formula	symmetry	system	theory	result	lab value
monoclinic ScBAs₂	Cm, no. 8	+3% equibiaxial strain in (001)	GGA-PBE	unit-cell parameter a 15.88 angstrom; b-axis lattice constant 3.550 angstrom; c 8.127 angstrom; crystallographic density D_x 4.671 g/cc; ⟨d_NN⟩ 2.256 angstrom; distance from scandium to the closest atom in its first coordination shell 2.563 angstrom	-
rhombohedral ordered CdS₀.₂Se₀.₄Te₀.₄	R3m, no. 160	-3% equibiaxial strain in (0001)	GGA-PBE	unit-cell parameter a 4.332 angstrom; c 56.10 angstrom; crystallographic density D_x 5.504 g/cc; ⟨d_NN⟩ 2.664 angstrom; distance from selenium to the closest atom in its first coordination shell 2.660 angstrom; maximum distance from Se to its first-shell neighbors 2.677 angstrom	-
monoclinic Ni₃Sn₂Sb₂	C2/m, no. 12	-1% equibiaxial strain in (001)	GGA-PBE	unit-cell parameter a 12.22 angstrom; b-axis lattice constant 4.054 angstrom; c 5.355 angstrom; crystallographic density D_x 8.426 g/cc; ⟨d_NN⟩ 2.582 angstrom; distance from tin to the closest atom in its first coordination shell 2.639 angstrom	-
cubic ZnAl₂S₄	Fd3̄m, no. 227	-	GGA-PBEsol	unit-cell parameter a 9.975 angstrom; crystallographic density D_x 3.314 g/cc; ⟨d_NN⟩ 2.343 angstrom	a = 10.005 Å (diffraction), density 3.28 g/cm³ (spinel, X-ray density)
tetragonal Be₁₂Pt	I4/mmm, no. 139	-	GGA-PBE	unit-cell parameter a 7.244 angstrom; c 4.184 angstrom; crystallographic density D_x 4.587 g/cc; ⟨d_NN⟩ 2.159 angstrom; distance from beryllium to the closest atom in its first coordination shell 2.092 angstrom; maximum distance from Be to its first-shell neighbors 2.604 angstrom	a = 7.237, c = 4.252 Å (ThMn12 type), density 4.521 g/cm³ (X-ray density)
monoclinic LaYTa₂O₈	C2, no. 5	+1.5% equibiaxial strain in (001)	GGA-PBE	unit-cell parameter a 7.273 angstrom; b-axis lattice constant 11.49 angstrom; c 5.170 angstrom; crystallographic density D_x 7.339 g/cc; ⟨d_NN⟩ 1.980 angstrom; distance from oxygen to the closest atom in its first coordination shell 1.869 angstrom	-
cubic CdTe	-	+1% [111] uniaxial strain	GGA-PBEsol	unit-cell parameter a 6.502 angstrom; crystallographic density D_x 5.799 g/cc; ⟨d_NN⟩ 2.814 angstrom; distance from tellurium to the closest atom in its first coordination shell 2.814 angstrom; maximum distance from Te to its first-shell neighbors 2.821 angstrom; average Poisson strain -0.293 %	unstrained CdTe (cubic, F-43m): density 5.86 g/cm³; unstrained CdTe (zincblende, F-43m): a = 6.481 Å (300 K)
cubic Ba₂CoWO₆	Fm3̄m, no. 225	-	GGA-PBEsol	unit-cell parameter a 8.033 angstrom; crystallographic density D_x 7.859 g/cc; ⟨d_NN⟩ 2.133 angstrom	a = 8.103 Å (diffraction)
monoclinic Mg₃Al₂N₄	C2/c, no. 15	-1.5% equibiaxial strain in (010)	GGA-PBEsol	unit-cell parameter a 9.712 angstrom; b-axis lattice constant 7.367 angstrom; c 5.348 angstrom; crystallographic density D_x 3.175 g/cc; ⟨d_NN⟩ 1.967 angstrom; distance from nitrogen to the closest atom in its first coordination shell 1.853 angstrom	unstrained Mg3Al2N4 (hexagonal): density 3.05 g/cm³
CuP2	P21/c	+1% biaxial strain in the (010) plane	GGA-PBE	unit-cell parameter a 5.862 angstrom; b-axis lattice constant 4.789 angstrom; c 7.617 angstrom; crystallographic density D_x 4.220 g/cc; ⟨d_NN⟩ 2.234 angstrom; distance from copper to the closest atom in its first coordination shell 2.271 angstrom	CuP2 (P21/c): a = 5.8, b = 4.806, c = 7.526 Å (X-ray diffraction, on the paper's own axes); unstrained CuP2 (P21/c): density 4.2 g/cm³
BaSrRu2O6	Imm2	+1.5% uniaxial strain along [010]	GGA-PBEsol	unit-cell parameter a 5.548 angstrom; b-axis lattice constant 7.993 angstrom; c 5.586 angstrom; crystallographic density D_x 7.013 g/cc; ⟨d_NN⟩ 2.101 angstrom; distance from oxygen to the closest atom in its first coordination shell 1.975 angstrom	-
LiAlNb2O6	Pmm2	at 6 GPa	r²SCAN	unit-cell parameter a 2.935 angstrom; b-axis lattice constant 9.438 angstrom; c 3.961 angstrom; crystallographic density D_x 4.778 g/cc; ⟨d_NN⟩ 1.842 angstrom; distance from lithium to the closest atom in its first coordination shell 2.150 angstrom	-
monoclinic ZnGeO₂	C2/m, no. 12	-	rev-vdW-DF2	unit-cell parameter a 4.426 angstrom; b-axis lattice constant 4.264 angstrom; c 10.18 angstrom; crystallographic density D_x 5.878 g/cc; ⟨d_NN⟩ 2.045 angstrom; β angle of the conventional unit cell 91.40 °	-
hexagonal ordered W₀.₅Mo₀.₅Ru₃	P6̄m2, no. 187	-	GGA-PBE	unit-cell parameter a 5.499 angstrom; c 4.361 angstrom; crystallographic density D_x 12.89 g/cc; ⟨d_NN⟩ 2.697 angstrom; distance from ruthenium to the closest atom in its first coordination shell 2.696 angstrom; maximum distance from Ru to its first-shell neighbors 2.757 angstrom	-
trigonal Ga₅AlSb₆	P3m1, no. 156	+1.5% equibiaxial strain in (112̄0)	r²SCAN	unit-cell parameter a 4.389 angstrom; c 21.54 angstrom; crystallographic density D_x 5.172 g/cc; ⟨d_NN⟩ 2.670 angstrom; distance from gallium to the closest atom in its first coordination shell 2.669 angstrom; maximum distance from Ga to its first-shell neighbors 2.692 angstrom	-
EuRhGe	P213	-	PBE+U	unit-cell parameter a 6.592 angstrom	-